Simulation summary

r2SCAN meta-GGA predicts that Mg₂NiSn₂ (space group C2/m, No. 12) has a volume of 21 Å³ per atom.
r²SCAN shifted to the HSE06 gap gives NaTl3Cr2O8 (space group P-3m1) an onset of direct absorption at 1 per μm of 3.51 eV, a calculated onset above band gap of 0.19 eV, an onset of direct absorption at 10 per μm of 3.78 eV, a direct absorption at 589 nm of 0.00 per μm and an efficiency of an ideal solar cell 0.5 μm thick by direct absorption of 1.1 %.
HSE06 hybrid DFT gives Ba₂CoF₆ (space group Cmce, No. 64) a calculated least direct gap of 5.22 eV.
r2SCAN meta-GGA predicts that Pd2AsSe3 (space group C2/m) has a states at the Fermi level per eV per atom of its element (Pd 4d) of 0.30, a states at the Fermi level per eV per atom of its element (As 4s) of 0.056, a states at the Fermi level per eV per atom of its element (As 4p) of 0.46 and a states at the Fermi level per eV per atom of its element (Se 4p) of 0.29.
r2SCAN meta-GGA predicts that CuAg₄In (space group P4/mmm, No. 123) has an energy of formation of 0.0 eV per atom.
r2SCAN meta-GGA predicts that HfAg₄Zn₅ (space group P4/mmm, No. 123) has a calculated band gap of 0.0 eV.
r²SCAN + spin-orbit coupling gives KTlS₄ (space group P1, No. 1) a r2SCAN gap with the coupling of 0.58 eV.
r2SCAN meta-GGA gives RhCuGa2 (space group I-4m2) a bulk modulus of 165 GPa.
r²SCAN+U gives BiCoPa2O8 (space group I-4) a nearest neighbours (Co–O) of 1.93 Å, a nearest neighbours (Pa–O) of 2.16 Å and a nearest neighbours (Bi–O) of 2.28 Å.
HSE06 hybrid DFT predicts that K₃Cr(OH)₆ (space group R3̄c, No. 167) has a calculated least direct gap of 4.73 eV.
r²SCAN+rVV10 gives La₃CoBi (space group Pm3̄m, No. 221) an interband ε2 (0.5 eV) of 72, an interband ε2 (0.75 eV) of 42, an interband ε2 (1 eV) of 32, an interband ε2 (1.25 eV) of 21, an interband ε2 (1.5 eV) of 17 and an interband ε2 (2 eV) of 13.
r2SCAN meta-GGA gives UReB₃ (space group P6₃/mmc, No. 194) a states at Fermi level with spin-orbit coupling of 0.75 per eV per atom.
r2SCAN meta-GGA gives Ca₂PdAu₃Ga₄ (space group P4̄m2, No. 115) a shear modulus of 24.2 GPa, a Young's modulus of 66.5 GPa, a Poisson ratio of 0.37, a density of 8.86 g/cm³, a hydrostatic bulk modulus of 85.4 GPa and a universal anisotropy index of 0.32.
r²SCAN+rVV10 predicts that BaP₂S₆ (space group C2/c, No. 15) has a hole mass (at 6° from a) of 0.85 m_e, a hole mass (at 6° from the normal to the ab plane) of 2.8 m_e and a hole mass (along b) of 16 m_e.
r²SCAN + spin-orbit coupling predicts that K₄Ru₂OCl₁₀ (space group I4/mmm, No. 139) has a valence spin splitting of 0.00 meV, a valence spin splitting coefficient α of 0.00 eV Å, a conduction spin splitting of 0.00 meV and a conduction spin splitting coefficient α of 0.00 eV Å.
r2SCAN meta-GGA predicts that BaMg₄Pd₂ (space group P4₂/mnm, No. 136) has a colour CIELAB (L*) of 83, a colour CIELAB (a*) of 3, a colour CIELAB (b*) of 3 and a colour CIELAB (C*) of 5.
r2SCAN meta-GGA gives Ti₅Mn₂Ga (space group I4/mmm, No. 139) an electrons per atom (filled shells, Ga 4p) of 2.9 and a band centre from the Fermi level (filled shells, Ga 4p) of -2.43 eV.
As measured, SrBiS2F (P4/nmm) has a band gap of 1.07 eV (tetragonal layered, powder, optical absorption). HSE06 hybrid DFT predicts that SrBiS₂F (space group P4/nmm, No. 129) has a calculated band gap of 1.2 eV.
r2SCAN meta-GGA predicts that Y2Rh5AlB2 (space group P4/mbm) has an energy of formation of -0.9 eV per atom.
r2SCAN meta-GGA predicts that MgIrSi (space group Pnma, No. 62) has a mean interband ε2 from 800 to 2500 nm of 20.
r2SCAN meta-GGA gives Zr₃Mn₄Si₄ (space group Immm, No. 71) an energy of formation of -0.7 eV per atom.
r2SCAN meta-GGA predicts that ScRuRhGa (space group F4̄3m, No. 216) has a permittivity at 633 nm (ε1) of 2.1 and a permittivity at 633 nm (ε2) of 18.
r2SCAN meta-GGA predicts that BaSrSn₃ (space group Cmcm, No. 63) has a colour CIELAB (L*) of 70, a colour CIELAB (a*) of 4, a colour CIELAB (b*) of -6 and a colour CIELAB (C*) of 7.
r2SCAN meta-GGA gives SrPtZn₂ (space group Pnma, No. 62) a calculated band gap with spin-orbit coupling of 0.00 eV.
r2SCAN meta-GGA gives TiMn₂B₂ (space group I4/mmm, No. 139) an electrons per atom (filled shells, Ti 3d) of 2.8, a band centre from the Fermi level (filled shells, Ti 3d) of -2.67 eV, an electrons per atom (filled shells, Mn 3d) of 5.7, a band centre from the Fermi level (filled shells, Mn 3d) of -3.09 eV, an electrons per atom (filled shells, B 2p) of 2.8 and a band centre from the Fermi level (filled shells, B 2p) of -4.15 eV.
r2SCAN meta-GGA predicts that NdZnPO (space group R3̄m, No. 166) has a distance to the next valence band of 0.00 eV.
r²SCAN+rVV10 gives Rb₃PaNp₂Se₆ (space group C2/m, No. 12) a volume of 32 Å³ per atom.
r2SCAN meta-GGA gives Li8Nb2O9 (space group P-1) an energy above hull of 0.0 meV/atom, a cohesive energy of 5.23 eV/atom and a density of 3.56 g/cm³.
r2SCAN meta-GGA predicts that Sc₂Pt₄ZnSi₃ (space group P4̄m2, No. 115) has a states at Fermi level with spin-orbit coupling of 0.56 per eV per atom and a cohesive energy with spin-orbit coupling of 5.37 eV/atom.
HSE06 hybrid DFT predicts that Li₂MnScS₄ (space group P2/m, No. 10) has a calculated band gap of 0.0 eV.
r²SCAN+U+rVV10 gives MnVCl₆ (space group P1, No. 1) a net moment of 0.8 μB per atom.
r2SCAN meta-GGA gives MoRh₂Pt₂ (space group C2/m, No. 12) an energy of formation of -0.2 eV per atom.